{"compound": "monoclinic Nb2TaC2", "space_group": "C2/c, monoclinic", "method": "HSE06", "density of states within about 0.2 eV of the Fermi level [states/eV per atom]": 0.285, "shear modulus (Hill average) [GPa]": 150.2, "Young's modulus (Hill average) [GPa]": 377.0, "Poisson's ratio (Hill average)": 0.255, "longitudinal speed of sound in a polycrystal [km/s]": 6.734, "transverse speed of sound in a polycrystal [km/s]": 3.861}
{"compound": "trigonal RuCo6Ag3", "space_group": "P3m1, trigonal", "system": "under uniaxial strain of +3.6% in the [1-100] direction", "method": "r2SCAN", "density of states within about 0.2 eV of the Fermi level [states/eV per atom]": 0.736, "spin polarisation near the Fermi level [%]": -41.17, "largest spin moment on one atom [μB]": 1.943}
{"compound": "trigonal Ru2Ga2Ge", "space_group": "P-3m1, trigonal", "system": "in the Co2Ga2Ge lattice", "method": "SG4", "density of states within about 0.2 eV of the Fermi level [states/eV per atom]": 0.406}
{"compound": "hexagonal LaHgGa", "space_group": "P63/mmc, hexagonal", "method": "r2SCAN+D3(BJ)", "density of states within about 0.2 eV of the Fermi level [states/eV per atom]": 0.622}
{"compound": "Zr4SnC2Sb", "space_group": "P-6m2", "system": "at 3 GPa", "method": "AM05", "density of states within about 0.2 eV of the Fermi level [states/eV per atom]": 0.476}
{"compound": "orthorhombic CuAuSn8", "space_group": "C222, orthorhombic", "method": "r2SCAN", "remark": "doubtful", "density of states within about 0.2 eV of the Fermi level [states/eV per atom]": 0.415}
{"compound": "hexagonal FeZn2Al3Ga3", "space_group": "P-62m, hexagonal", "method": "PBEsol+SOC", "density of states within about 0.2 eV of the Fermi level [states/eV per atom]": 0.457}
{"compound": "tetragonal Ti4RuAu", "space_group": "P4/mmm, tetragonal", "method": "MS-PBEl", "density of states within about 0.2 eV of the Fermi level [states/eV per atom]": 0.589}
{"compound": "hexagonal TaNiGa", "space_group": "P-62m, hexagonal", "method": "r2SCAN", "density of states within about 0.2 eV of the Fermi level [states/eV per atom]": 0.420, "energy relative to the F-43m structure [meV/atom]": 36.87}
{"compound": "hexagonal ScNi5", "space_group": "P6/mmm, hexagonal", "method": "LDA", "density of states within about 0.2 eV of the Fermi level [states/eV per atom]": 0.997, "spin polarisation near the Fermi level [%]": -24.02, "largest spin moment on one atom [μB]": 0.347}
{"compound": "Sc2Hf3N4", "space_group": "P-3m1", "method": "r2SCAN+SOC", "density of states within about 0.2 eV of the Fermi level [states/eV per atom]": 0.276}
{"compound": "NiSi2", "space_group": "Fm-3m", "system": "+1.5% biaxial strain in the (001) plane", "method": "rSCAN", "density of states within about 0.2 eV of the Fermi level [states/eV per atom]": 0.272, "mean Fermi velocity [10⁵ m/s]": 7.211}
{"compound": "orthorhombic Cu2Cd2SSe3", "space_group": "Cmmm, orthorhombic", "system": "in the Cu2Ge2SSe3 lattice", "method": "PBEsol", "density of states within about 0.2 eV of the Fermi level [states/eV per atom]": 0.464}
{"compound": "cubic BaMg2La", "space_group": "Fm-3m, cubic", "system": "in the CaMg2La lattice", "method": "LDA", "density of states within about 0.2 eV of the Fermi level [states/eV per atom]": 1.056, "mean Fermi velocity [10⁵ m/s]": 3.591}
{"compound": "1T-Nb2CS2", "space_group": "P-3m1, trigonal", "system": "+1.5% [1-100]/[0001] shear strain", "method": "rev-vdW-DF2", "density of states within about 0.2 eV of the Fermi level [states/eV per atom]": 0.288, "energy relative to the unstrained cell [meV/atom]": 0.235, "shear stress [GPa]": 0.314}
{"compound": "Heusler MnPd2Sb", "method": "PBEsol", "density of states within about 0.2 eV of the Fermi level [states/eV per atom]": 0.434, "mean Fermi velocity [10⁵ m/s]": 5.380, "spin polarisation near the Fermi level [%]": -16.39, "largest spin moment on one atom [μB]": 3.913, "observed": "ordered moment = 4.4 μB (for Mn, magnetic and neutron diffraction study)"}
{"compound": "tetragonal Mo2WGe2", "space_group": "P4/mbm, tetragonal", "method": "r2SCAN+SOC", "density of states within about 0.2 eV of the Fermi level [states/eV per atom]": 0.726}
{"compound": "monoclinic Pd2GeSi", "space_group": "P21, monoclinic", "method": "r2SCAN", "density of states within about 0.2 eV of the Fermi level [states/eV per atom]": 0.268}
{"compound": "In6Al2O", "space_group": "Fm-3m", "system": "on the lattice of Sc6Al2O", "method": "r2SCAN", "remark": "doubtful", "density of states within about 0.2 eV of the Fermi level [states/eV per atom]": 0.383}
{"compound": "orthorhombic Nb6MoOs", "space_group": "Pmmm, orthorhombic", "method": "mBEEF", "density of states within about 0.2 eV of the Fermi level [states/eV per atom]": 0.647}
{"compound": "orthorhombic PtS2", "space_group": "Pnnm, orthorhombic", "system": "in the NiS2 lattice", "method": "PBEsol", "density of states within about 0.2 eV of the Fermi level [states/eV per atom]": 0.620}
{"compound": "tetragonal Nb3Ir2", "space_group": "P4/mmm, tetragonal", "method": "PBEsol", "density of states within about 0.2 eV of the Fermi level [states/eV per atom]": 0.922}
{"compound": "trigonal Ti2W7", "space_group": "P-3m1, trigonal", "system": "under uniaxial strain of +3.6% in the [1-100] direction", "method": "r2SCAN", "density of states within about 0.2 eV of the Fermi level [states/eV per atom]": 0.643, "energy relative to the unstrained cell [meV/atom]": 12.03, "uniaxial stress, positive in tension [GPa]": 7.216}
{"compound": "monoclinic NbSn2Se2S4", "space_group": "C2/m, monoclinic", "method": "HSE06+D3(BJ)", "density of states within about 0.2 eV of the Fermi level [states/eV per atom]": 0.158}
{"compound": "SrRuAl2", "space_group": "Cmcm", "system": "on the lattice of SrNiAl2", "method": "r2SCAN", "density of states within about 0.2 eV of the Fermi level [states/eV per atom]": 0.616}
{"compound": "cubic TaIr2", "space_group": "Fd-3m, cubic", "system": "in the TaCo2 lattice", "method": "LDA (VWN)", "density of states within about 0.2 eV of the Fermi level [states/eV per atom]": 0.848}
{"compound": "tetragonal TiPbSe", "space_group": "P4/nmm, tetragonal", "method": "PBEsol", "density of states within about 0.2 eV of the Fermi level [states/eV per atom]": 0.620}
{"compound": "monoclinic Rb2N2F", "space_group": "C2/m, monoclinic", "system": "+2.4% [001]/[010] shear strain", "method": "LDA", "density of states within about 0.2 eV of the Fermi level [states/eV per atom]": 0.436, "energy relative to the unstrained cell [meV/atom]": 0.599, "shear stress [GPa]": 0.419}
{"compound": "Sc3TaCo4", "space_group": "P4/mmm", "system": "-1% biaxial strain in the (001) plane", "method": "OFR2", "density of states within about 0.2 eV of the Fermi level [states/eV per atom]": 0.800}
{"compound": "orthorhombic Ta5In3", "space_group": "Cmmm, orthorhombic", "method": "r2SCAN", "density of states within about 0.2 eV of the Fermi level [states/eV per atom]": 0.523}
{"compound": "cubic VNi7", "space_group": "Fm-3m, cubic", "method": "vdW-DF-cx", "density of states within about 0.2 eV of the Fermi level [states/eV per atom]": 1.328, "spin polarisation near the Fermi level [%]": -32.11, "largest spin moment on one atom [μB]": 0.449}
{"compound": "orthorhombic TiTaCo4Pt2", "space_group": "Pmm2, orthorhombic", "method": "LDA", "density of states within about 0.2 eV of the Fermi level [states/eV per atom]": 0.942, "largest spin moment on one atom [μB]": 0.000}